PBE predicts that Al₂As₈Ga₅In (Cm, #8) has a cell volume per atom of 24.4 A^3/atom.
r2SCAN predicts that HfO₈Si₂Sn (Cmmm, #65) has a cell volume per atom of 10.0 A^3/atom.
rSCAN gives CGeSi₂ (P-4m2, #115) a cell volume per atom of 15.1 A^3/atom.
vdW-DF-C09 gives BP (P63/mmc) a cell volume per atom of 15.8 A^3/atom. Experiment gives BP (F-43m) a volume of 11.77 Å³/atom (diffraction).
LDA predicts that Cr3Si-type triniobium aluminide has a cell volume per atom of 16.9 A^3/atom.
SevenNet-l3i5 (machine-learned potential) predicts that SnHf2SiO8 (P-1) has a cell volume per atom of 11.4 A^3/atom.
r2SCAN gives rock-salt NbC (Fm-3m) a cell volume per atom of 11.3 A^3/atom. Experiment gives it a volume of 11.16 Å³/atom (diffraction).
PBEsol predicts that ordered Hf₀.₅Zr₀.₅O₂ (Pc, #7) has a cell volume per atom of 11.1 A^3/atom.
PBEsol predicts that diiron arsenide (P4/nmm, #129) has a cell volume per atom of 12.3 A^3/atom. Experiment gives it a volume of 13.10 Å³/atom (diffraction).
MACE-MPA-0 (machine-learned potential) gives Pb₅SSe₂Te₂ (R3m, #160) a cell volume per atom of 31.6 A^3/atom.
r2SCAN gives HfZr2S6 (P-3m1) a cell volume per atom of 19.5 A^3/atom.
r2SCAN+rVV10 predicts that MgZn2Te3 (P3m1) has a cell volume per atom of 29.8 A^3/atom.
PET-OMat-S+D3(BJ) (machine-learned potential) gives antimony telluride (Pnma, #62) a cell volume per atom of 31.8 A^3/atom. Experimentally, Sb2Te3 (R-3m) has a volume of 31.97 Å³/atom (302 K, diffraction).
SCAN gives cubic strontium titanate a cell volume per atom of 11.9 A^3/atom. Experimentally, it has a volume of 11.91 Å³/atom (diffraction).
PET-OMAD-S (machine-learned potential) gives AuPt (P4/mmm, #123) a cell volume per atom of 15.9 A^3/atom.
r2SCAN+D3(BJ) predicts that SSe₅Sn₃ (Cm, #8) has a cell volume per atom of 25.8 A^3/atom.